Simulation summary

At the HSE06@PBE level, InS (#58) (P21/c symmetry prior to optimization) shows a calculated energy band gap of 2.1 eV. When it is measured, the band gap is 2.07 eV (β, orthorhombic, indirect).
According to GW (G0W0 from LDA), cubic ZnS (+1% (001) biaxial strain) has a calculated energy band gap of 3.3 eV. Measurements on unstrained ZnS (β, F-43m) find a band gap of 3.6 eV (0 K).
According to SevenNet-l3i5 (machine-learned potential), Fe₃Co₃Pd₂Ni₄ (#8) has a compression modulus of 180 GPa.
According to LDA, ordered Mg₀.₅Cd₀.₅Al₀.₅Ga₁.₅S₄ (#160) has a cell volume per atom of 19 Å³/atom.
At the GGA-PBEsol level, Hg₂AsF (#156) shows a cell volume per atom of 23 Å³/atom.
According to PET-OMat-S (machine-learned potential), GaIn₅N₆ (#187) has a lowest zone-center optical phonon frequency (negative if imaginary) of -173.0 cm⁻¹.
According to GGA-PBEsol, a sheet of MoTe₂ has a calculated minimum direct band gap of 1.204 eV.
According to PBE+D3(BJ), rock-salt KF (+2% strain along the [001] axis, no transverse cell relaxation) has a lowest zone-center optical phonon frequency (negative if imaginary) of 153.4 cm⁻¹, a mean electronic dielectric constant ε_∞ of 1.972, a n_∞ (orientational average) of 1.404 and an extraordinary minus ordinary refractive index of 0.000. In the lab, unstrained KF (Fm-3m) shows an electronic permittivity of 1.85. In the lab, unstrained KF (rocksalt, Fm-3m) shows a refractive index of 1.36 (single crystal).
According to GGA-PBE, Ni (#229) has a cell volume per atom of 11 Å³/atom. In the lab, Ni (Fm-3m) shows a volume of 10.94 Å³/atom (diffraction).
According to GGA-PBEsol, YScGaN₃ (#156) has a lattice parameter a of 3.233 angstrom, a unit cell dimension c of 7.690 angstrom, a crystal density of 5.860 g/cm³, a nearest-neighbor distance averaged over all atoms of 2.239 angstrom, a shortest Ga–X distance (X in the first shell) of 2.185 angstrom and a longest Ga–neighbour distance in the first coordination sphere of 2.214 angstrom.
At the GGA-PBE level, YTiO₃ (#221) shows a cell volume per atom of 12 Å³/atom. In experiments on YTiO3 (Pnma), the volume is 11.47 Å³/atom (127 K, diffraction).
At the MACE-MPA-0 (machine-learned potential) level, NiY₂O₄ (#139) shows a lowest zone-center optical phonon frequency (negative if imaginary) of -65.12 cm⁻¹.